First-principles data

When unstrained ZrAg (P4/nmm) is measured, the volume is 19.85 Å³/atom (diffraction). With LDA, we obtain for B11 ZrAg (P4/nmm) (+1.2% uniaxial strain along [110]) a volume of 19.0 Å³ per atom.

With PET-OMat-S (machine-learned potential), we obtain for sphalerite-type CdTe (+1.5% uniaxial strain parallel to [001]) an energy relative to the unstrained cell of 0.600 meV/atom and a uniaxial stress, positive in tension of 0.346 GPa.

Calculations on Mg2SrN2 (No. 164) (+1.6% uniaxial strain parallel to [11-20]) with PET-MAD-S 1.6 (machine-learned potential) yield a mean lattice thermal conductivity at 300 K of 9.569 W/(m K), a lattice thermal conductivity across the c axis at 300 K of 10.43 W/(m K), a lattice thermal conductivity along the c axis at 300 K of 7.846 W/(m K) and a mean lattice thermal conductivity at 300 K with a single isotope of each element of 9.704 W/(m K).

With PBEsol, we obtain for GaInScN3 (No. 156) (biaxially strained by +2.25% in the (0001) plane) (remark: doubtful) a mean in-plane stress, positive in tension of 9.591 GPa.

With PBEsol, we obtain for ordered Ga0.5Al0.5P (No. 156) (biaxially strained by -1% in the (0001) plane) a strain normal to the (0001) plane of 0.464 %.

Calculations on AlRu2Mo (No. 225) with MACE-MPA-0 (machine-learned potential) yield a volume of 14.3 Å³ per atom.

Calculations on C54-TiSi2 (-1.5% uniaxial strain parallel to [010]) with PBE yield a density of states within about 0.2 eV of the Fermi level of 0.369 states/eV per atom, an energy relative to the unstrained cell of 3.272 meV/atom and a uniaxial stress, positive in tension of -4.878 GPa.

With PET-OMAD-S (machine-learned potential), we obtain for AlIn2As3 (No. 164) a formation energy of -0.11 eV per atom.